Computed values

At the r²SCAN level, orthorhombic DyMo₂Fe₁₀ [Immm] shows a volume per atom of 14 Å3/atom.

According to r2SCAN+U+rVV10, FeV2O4 [Fd-3m] has a volume per atom of 11 Å3/atom. In the lab, FeV2O4 (Fd-3m) shows a volume of 10.79 Å³/atom (diffraction).

According to r²SCAN, hexagonal Sc₂Co₁₂P₇ [P6̄] has a volume per atom of 11 Å3/atom.

According to r2SCAN+rVV10, Ti3Cu3Sb4 [P-3m1] has a volume per atom of 19 Å3/atom.

At the r²SCAN level, tetragonal HfWRu [P4mm] shows a volume per atom of 17 Å3/atom.

At the r²SCAN level, trigonal Hf₂TiC₃ [P3̄m1] shows a volume per atom of 12 Å3/atom.

According to r²SCAN, hexagonal SrMgPF [P6₃mc] has a volume per atom of 21 Å3/atom.

According to r²SCAN, orthorhombic NbMoSn₂ [Pmm2] has a volume per atom of 21 Å3/atom.

According to r²SCAN, MgSi3 [P21/c] has a volume per atom of 20 Å3/atom.

At the r2SCAN+rVV10 level, cubic PdTl₆Te₂ [Fm3̄m] shows a volume per atom of 30 Å3/atom.

At the r²SCAN level, tetragonal Pd₁₄InTe [P4/mmm] shows a volume per atom of 16 Å3/atom.

At the r²SCAN level, tetragonal SrScZrN₃ [P4/nmm] shows a volume per atom of 14 Å3/atom.

At the r²SCAN level, triclinic Rb₄NaGeO₃(NH)(NH₂) [P1̄] shows a volume per atom of 17 Å3/atom.

At the r²SCAN level, AgCu2AsS4 [I-42m] shows a volume per atom of 19 Å3/atom.

At the r²SCAN level, orthorhombic V₂RuSi₆ [Fddd] shows a volume per atom of 12 Å3/atom.

At the r²SCAN level, W3SiN6 [P3] shows a volume per atom of 11 Å3/atom.